Simulation summary

[rVV10] HfMoSe2Te2 (P-6m2): average volume per atom = 25.7 Å3/atom
[DFT (r2SCAN)] germanium diphosphide (Pa-3), at 16 GPa: average volume per atom = 15.5 Å3/atom
[AM05] palladium monosilicide (P4/nmm): average volume per atom = 13.8 Å3/atom; vs expt.: PdSi (Pnma): volume 14.65 Å³/atom (diffraction)
[optPBE-vdW] gallium monochloride (C2/m): average volume per atom = 28.8 Å3/atom
[WC] ordered Zn0.5Hg0.5Te (P3m1): average volume per atom = 31.9 Å3/atom
[hybrid DFT (HSE06)] Lu2PdAg (P4/mmm), +0.5% uniaxial deformation along [110]: average volume per atom = 21.7 Å3/atom
[hybrid DFT (HSE06)] LuNi4Sn (F-43m): average volume per atom = 13.9 Å3/atom; vs expt.: volume 14.18 Å³/atom (diffraction)
[DFT (PBEsol)] Sn2GeSiO8 (Cmmm): average volume per atom = 10.4 Å3/atom
[DFT (r2SCAN)] B2PAs (Pmc2_1): average volume per atom = 12.6 Å3/atom
[rVV10] HgPtCl6 (C2/m), -1.5% uniaxial deformation along [001]: average volume per atom = 24.8 Å3/atom
[HISS] ordered Ta0.5Nb0.5W3 (P4/mmm): average volume per atom = 16.1 Å3/atom
[SevenNet-0 (machine-learned potential)] ordered In0.5Al0.5N (Pmc2_1), (010) plane strained biaxially by -1.6%: average volume per atom = 12.9 Å3/atom
[N12] AuAlS2 (P2/c), +0.75% uniaxial deformation along [001]: average volume per atom = 18.2 Å3/atom
[DFT (PBEsol)] PtNiSi (P4_2/mmc): average volume per atom = 13.8 Å3/atom
[HSEsol] BaCaAu4Si4 (Cmmm): average volume per atom = 19.5 Å3/atom
[DFT (r2SCAN)] Y2ScPt6Pd3 (C2/m): average volume per atom = 16.7 Å3/atom
[DFT (PBEsol)] RuRh4Ti5 (P4/mmm): average volume per atom = 14.4 Å3/atom
[PET-OMat-S (machine-learned potential)] WMoVC3 (P-6): average volume per atom = 10.1 Å3/atom
[r2SCAN-L] ScV2B6 (P6/mmm): average volume per atom = 8.4 Å3/atom
[DFT (PBEsol)] BaSr2CaTe4 (Cmmm): average volume per atom = 36.3 Å3/atom
[DFT (r2SCAN)] TiMo5 (P-3m1): average volume per atom = 15.6 Å3/atom
[hybrid DFT (HSE06)] Hf3ZnAl2 (P4/mmm): average volume per atom = 18.5 Å3/atom
[GFN1-xTB (tight binding)] laitakarite (Bi4Se3) (R-3m), +3% biaxial strain in the (0001) plane: average volume per atom = 27.8 Å3/atom; vs expt.: unstrained Bi4Se3 (R-3m): volume 30.08 Å³/atom (diffraction)
[BEEF-vdW] GeBiTe2Se (C2), (001) plane strained biaxially by +1%: average volume per atom = 36.2 Å3/atom